Cu3SbSe4 [I-42m]
functional: LAK
elastic constant C33: 75.8 GPa
elastic constant C44: 32.3 GPa
elastic constant C66: 32.2 GPa

Bi3ClO4 [C2/c, No. 15], on the r2SCAN structure
functional: HISS
theoretical band gap: 4.15 eV
experimental value: band gap 3.16 eV (powder, optical absorption edge)

tetragonal thallium monosulfide [I4/mcm, No. 140]
functional: rVV10
lattice constant a: 7.878 Å
lattice constant c: 6.994 Å
experimental value: a = 7.77, c = 6.79 Å (TlSe type, polycrystal, X-ray diffraction)

Gd2CuO4 [I4/mmm]
functional: B3LYP
theoretical least direct gap: 2.96 eV

YSi2 [P6/mmm]
functional: vdW-DF-cx
volume: 18.8 Å³/atom
experimental value: volume 17.53 Å³/atom (diffraction)

tetragonal lead titanate
functional: HSEsol
volume: 12.7 Å³/atom
experimental value: volume 12.66 Å³/atom (90 K, diffraction)

vaesite (nickel disulfide)
functional: rev-vdW-DF2
formation energy: -0.35 eV/atom
experimental value: formation enthalpy -131.4 kJ/mol (298 K)

orthorhombic beryllium silicon nitride [Pna21, No. 33]
functional: B3LYP
isotropic shear modulus: 189 GPa
isotropic Young's modulus: 446 GPa
isotropic Poisson's ratio: 0.177
elastic constant C11: 522 GPa
elastic constant C12: 116 GPa
elastic constant C13: 74.6 GPa

Y2C electride [R-3m]
functional: PBE0
theoretical least direct gap: 0.76 eV

cadmium orthosilicate [Fddd, No. 70]
functional: SCAN
theoretical least direct gap: 2.21 eV

yttrium gallium garnet (Y3Ga5O12), on the r2SCAN+rVV10 structure
functional: r2SCAN meta-GGA
electronic permittivity: 3.83
experimental value: electronic permittivity 3.72 (garnet)

B1 lead selenide
functional: PET-OMat (a learned potential that was trained on PBE), at its own relaxed structure and not DFT's
volume: 30.0 Å³/atom
experimental value: volume 28.67 Å³/atom (298 K, diffraction)

spherocobaltite (cobalt carbonate)
functional: DFT (PBEsol)
volume: 9.0 Å³/atom
experimental value: volume 9.37 Å³/atom (diffraction)

mercurous fluoride [I4/mmm, No. 139]
functional: optB88-vdW
formation energy: -1.27 eV/atom
experimental value: formation enthalpy -485 kJ/mol for Hg2F2 (298 K)

layered perovskite strontium pyroniobate [Cmc21, No. 36]
functional: B3LYP
volume: 14.3 Å³/atom
experimental value: volume 13.58 Å³/atom (diffraction)

CrB-type NiPr
functional: HSE06 hybrid DFT
formation energy: -0.27 eV/atom
experimental value: formation enthalpy -56.2 kJ/mol, or -0.291 eV per atom (by direct synthesis calorimetry)